As measured, PbI2 (P63mc) has an optical gap of 2.58 eV (nanostructure, 3 layers, 3 nm, 4 K, exciton photoluminescence peak wavelength). GLLB-SC gives an isolated sheet of 4H-PbI₂ (P6₃mc) (1-layer) a theoretical lowest direct bandgap of 4.593 eV.
r2SCAN meta-GGA gives a (0001)-oriented surface of V₃S₄ (P6₃/m) (6.4 Å thick layer) a nearest-neighbor distance averaged over all atoms of 2.250 Å, a geometric slab thickness excluding atomic radii of 5.670 Å and a minimum atomic pair distance r_min of 2.173 Å.
WC gives NiCo₂RuSi₈ (Cm) (remark: doubtful: it includes the strain energy of another functional's geometry) a formation energy per atom of -0.47 eV atom⁻¹.
MACE-MPA-0 (machine-learned potential) gives SiC₃O₈ (C2) a speed of sound (shear waves, polycrystal) of 5.318 km s⁻¹ and a Debye temperature from elastic wave velocities of 828.9 K.
As measured, Cr2MnS4 (Fd-3m) has an ordered moment of 4.7 μB (powder, for Mn, 4.2 K, neutron diffraction). DFT (PBE) predicts that Cr₂MnS₄ (Fd3̄m) has a maximum spin magnetic moment on a single atom of 4.192 Bohr magnetons.
In experiments on Ga2O3 (R-3c), the smallest direct gap is 5.32 eV (corundum). PBEsol+D3(BJ) predicts that alpha-Ga₂O₃ (R3̄c) has a theoretical lowest direct bandgap of 2.424 eV.
DFT (PBE) predicts that P substituting for C in Ti5C2N3 (C2/m) (1 in 6) has a ΔE_sub of 1.79 eV.
DFT (PBEsol) gives Zn₂Cd₄TeS₅ (C2) an average distance d_avg from Te to the 4 nearest atoms of 2.674 Å and an average distance d_avg from S to the 4 nearest atoms of 2.474 Å.